Computed values

Formula	Space group	Case	Theory	Remark	Result	experimental value
LaAg4Zn2	No. 139	-	r2SCAN	-	cell volume per atom 19.0 Å³/atom	-
Nb5In	No. 189	using the Zr5In cell parameters	PBEsol	-	⟨dNN⟩ 3.098 Å; mean distance between the niobium site and the 12 closest atoms 3.146 Å	-
IrPt4	No. 87	-	PBEsol	without LO-TO splitting	ω_max(Γ) 180 1/cm	-
Ca3Sc2O6	No. 139	-	HSE06	-	cell volume per atom 13.7 Å³/atom	-
Sc3As2Se	No. 71	-	AM05	-	cell volume per atom 20.0 Å³/atom	-
Pb2Ag2SeTeF2	No. 99	-	r2SCAN	-	lowest optical phonon frequency at Γ (imaginary shown as negative) 21.24 1/cm	-
BaSn2	No. 194	-	r2SCAN	doubtful	bulk resistivity at room temperature 88.6 μΩ-cm	-
WRhPtNi	I-4m2	-	PET-OMat-S (machine-learned potential)	without LO-TO splitting	ω_max(Γ) 220 1/cm	-
LaAu2ZnSi	I-4m2	-	HSE06	doubtful: it includes the strain energy of another functional's geometry	ΔEf -0.61 eV/atom	-
CaMgVI6	No. 149	-	r²SCAN+D3(BJ)-ATM	-	cell volume per atom 36.1 Å³/atom	-
InAg6Al	No. 187	-	r²SCAN+D3(BJ)	doubtful: it includes the strain energy of another functional's geometry	ΔEf -0.03 eV/atom	-
LaScZn4	No. 191	-	r2SCAN	-	cell volume per atom 20.2 Å³/atom	-
La2Al2Se3S	No. 8	-	BEEF-vdW	-	hole effective mass (harmonic mean over directions) 0.342 mₑ; Voigt–Reuss–Hill shear modulus 34.98 GPa; VRH-averaged elastic modulus E 87.07 GPa; highest Gamma-point phonon wavenumber of the calculated cell 322.4 1/cm; mixing energy relative to LaAlSe2 and LaAlS2 in the Pm structure 15.82 meV/atom; Voigt-Reuss-Hill Poisson ratio ν_VRH 0.244	-
Nb2TiSiC4	No. 156	uniaxial strain ε = +0.8% along [11-20]	SevenNet-l3i5 (machine-learned potential)	-	lowest optical phonon frequency at Γ (imaginary shown as negative) 83.89 1/cm	-
La2IrGaSb	No. 123	-	r²SCAN+rVV10	-	ΔEf -0.91 eV/atom	-
CdGa4P4Se	No. 160	uniaxial strain ε = +0.5% along [0001]	MACE-MPA-0 (machine-learned potential)	-	cell volume per atom 22.4 Å³/atom	-
CaYC4	No. 65	uniaxial strain ε = +3% along [001]	PET-MAD-S 1.6 (machine-learned potential)	without LO-TO splitting	ω_max(Γ) 1843 1/cm	-
MgB2GeO6	No. 148	-	r2SCAN	-	cell volume per atom 8.7 Å³/atom	-
Hf3ZrSe5Te3	P3m1	on the lattice of Hf3TiSe5Te3	HSE06	-	density of states within about 0.4 eV of the Fermi energy 0.163 states/eV per atom	-
Ta5Ni	No. 10	-	SG4	-	calculated bandgap energy 0.00 eV	-
W2V2CN3	No. 65	-	LDA	-	cell volume per atom 9.3 Å³/atom	-
Pb5S3Se2	No. 12	-	PBEsol+SOC	doubtful: it includes the strain energy of another functional's geometry	ΔEf -0.48 eV/atom	-
In7PAs6	R3m	-	HSE06	-	calculated Eg (direct) 0.488 eV	-
rhombohedral barium bismuthate	-	uniaxial strain ε = +0.8% along [0001]	PBEsol	-	cell volume per atom 16.4 Å³/atom	unstrained BaBiO3 (R-3): volume 16.52 Å³/atom (diffraction)
Al4Ga2SbAs5	No. 146	-	MACE-MPA-0 (machine-learned potential)	-	Voigt–Reuss–Hill shear modulus 31.77 GPa; VRH-averaged elastic modulus E 82.55 GPa; second-order elastic constant C11 112.6 GPa; second-order elastic constant C12 51.53 GPa; second-order elastic constant C13 37.52 GPa; second-order elastic constant C33 138.9 GPa	-
zinc metasilicate (ZnSiO3)	No. 161	-	r2SCAN	-	a-axis length 4.845 Å; cell parameter along the c axis 12.36 Å; mass per unit volume 5.612 g/cc; ⟨dNN⟩ 1.817 Å; average nearest-neighbor distance around Si (CN = 6) 1.803 Å	ZnSiO3 (amorphous): density 3.86 g/cm³ (glass)
Ti2S	P63/mmc	-	r2SCAN	doubtful	phonon-limited in-plane resistivity ρab at room temperature 93.47 μΩ-cm; c-axis electron-phonon resistivity at room temperature 103.0 μΩ-cm; λ 0.323; electronic MFP λe (T = 300 K) 3.512 nm	Ti2S (Pnnm): resistivity 300 μΩ cm (293 K)
Pd5In	No. 187	-	r2SCAN	-	mass per unit volume 11.19 g/cc; ⟨dNN⟩ 2.734 Å; a-axis length 2.910 Å; cell parameter along the c axis 13.09 Å; mean distance between the palladium site and the 12 closest atoms 2.834 Å	-
CaPtO3	No. 63	-	r2SCAN	-	calculated bandgap energy 1.66 eV	-
Ir3Mg	Cmmm	-	HSE12	-	lowest optical phonon frequency at Γ (imaginary shown as negative) 42.37 1/cm	-
CsIrSe2	No. 164	using the CsIrS2 cell parameters	r²SCAN+D3(BJ)-ATM	-	calculated Eg (direct) 1.503 eV	-
Zr2CoIr3In2	No. 21	+3% (010) biaxial strain	HSE06	-	density of states within about 0.2 eV of the Fermi energy 0.219 states/eV per atom; spin polarisation of the electronic states near the Fermi level 54.67 %; maximum site-projected spin moment 1.796 Bohr magnetons; strain energy -120.8 meV/atom; mean biaxial stress (tension positive) 1.058 GPa	-